| Crystal | Space group | Case | Theory | Remark | Result | experiment |
|---|---|---|---|---|---|---|
| orthorhombic Ho3CoSi2 | Pnma, no. 62 | - | r2SCAN | 4f moments left out | largest atomic moment 0.88 μB; magnetisation 0.01 T; size of the spin polarisation at Fermi level 55 %; lead of parallel spins over the best other order 12 meV per magnetic atom | - |
| orthorhombic Nd3Cu4Ge4 | Immm, no. 71 | (114)-oriented surface | PBEsol | - | surface energy 1.3 J/m2 | - |
| rock-salt NbC | Fm-3m | no spin | r²SCAN+rVV10 | - | volume 11 Å³/atom | NbC (Fm-3m): volume 11.16 Å³/atom (diffraction) |
| hexagonal CaAgP | P6_3/mmc, no. 194 | (10-12)-oriented surface | r2SCAN | - | surface energy 0.8 J/m2 | - |
| triclinic Cd2V2O7 | P-1, no. 2 | - | HSE06 | - | calculated band gap 4.2 eV | - |
| Cd8Zn3IrTe12 | P1 | - | r²SCAN+rVV10 | - | net moment 0.0 μB/atom | - |
| monoclinic TiSi2O6 | C2/c, no. 15 | (110)-oriented surface | r2SCAN | - | surface energy 0.7 J/m2 | - |
| monoclinic Cu2GeO3 | Cc, no. 9 | gallium interstitial defect | the study of a defect (r²SCAN, against HSE06's band edges) | - | defect's formation energy in mid-gap, under the growth that favours it 3.63 eV; interstitial's formation energy in mid-gap, from its element 0.67 eV | - |
| tetragonal Ga2GeS | I-42d, no. 122 | carriers: electrons | HSE06 | - | electron mass in HSE06, in the lightest direction 0.10 mₑ; electron mass in HSE06, in the heaviest direction 0.11 mₑ; assured density-of-states mass of the electrons in HSE06 0.10 mₑ; complexity factor of the electrons in HSE06 0.9; assured complexity factor of the electrons in HSE06 0.9; least vertical distance from the electrons' band to the next, near its edge, in HSE06 0.63 eV | - |
| monoclinic ZrCr5P3 | P2_1/m, no. 11 | - | r2SCAN | - | energy of formation -0.6 eV/atom | - |
| Ag2CdIn2Sn | Fmm2 | - | r²SCAN+rVV10 | - | mean surface energy of the equilibrium shape 0.795 J/m²; share of the equilibrium shape on its main form of face 14 %; flatness of the equilibrium shape 1; elongation of the equilibrium shape 1.01; sphericity of the equilibrium shape 0.97; formation energy of a 5 nm particle 0.129 eV per atom | - |
| YSbSe3 | R3m | - | the study of doping limits (r²SCAN+rVV10, against HSE06's band edges) | - | p-type doping limit above the valence-band top 0.04 eV | - |
| orthorhombic CsNbN2 | Pbca, no. 61 | - | the study of doping limits (r²SCAN, against HSE06's band edges) | - | n-type doping limit below the conduction-band bottom -0.479 eV | - |
| triclinic Pb15Zr16TiO48 | P1, no. 1 | - | r2SCAN | - | energy of formation -2.7 eV/atom | - |
| PbGe7 | P-43m | - | r2SCAN | - | shear modulus 42 GPa; Young's modulus 102 GPa | - |
| orthorhombic Rh6CuIn5 | Cmmm, no. 65 | (132)-oriented surface | r2SCAN | - | work function 4.6 eV | - |
| triclinic Ni7PdSi8 | P-1, no. 2 | (1-10)-oriented surface, no spin | PBEsol | - | work function 4.5 eV | - |
| trigonal Mg3Nb6O11 | P-3m1, no. 164 | neutral oxygen vacancy, O-rich | r2SCAN | - | defect formation energy 5.5 eV | - |
| trigonal HfTiInC | P-3m1, no. 164 | - | r2SCAN | - | net moment 0.0 μB/atom | - |
| orthorhombic RuSb | Pnma, no. 62 | (001)-oriented surface | PBEsol | - | work function 4.5 eV | - |
| rhombohedral Rb2TiTeO6 | R3, no. 146 | - | G0W0 with the Bethe-Salpeter equation (from r²SCAN) | - | energy of the lowest direct exciton by G0W0 and the Bethe-Salpeter equation 3.59 eV | - |
| monoclinic Ba2ZnO3 | C2/c, no. 15 | - | HSE06 | - | calculated least direct gap 4.42 eV; calculated band gap with spin-orbit coupling 4.41 eV | - |
| Heusler Ni2ZrIn | Fm-3m, no. 225 | (331)-oriented surface, no spin | r2SCAN | - | surface energy 1.8 J/m2 | - |
| hexagonal Pt2Zn3Sn2 | P6_3/mmc, no. 194 | - | r2SCAN | - | density 10.76 g/cm³; energy above competing phases -29 meV/atom; cohesive energy 3.63 eV/atom; states at Fermi level 0.25 per eV per atom | - |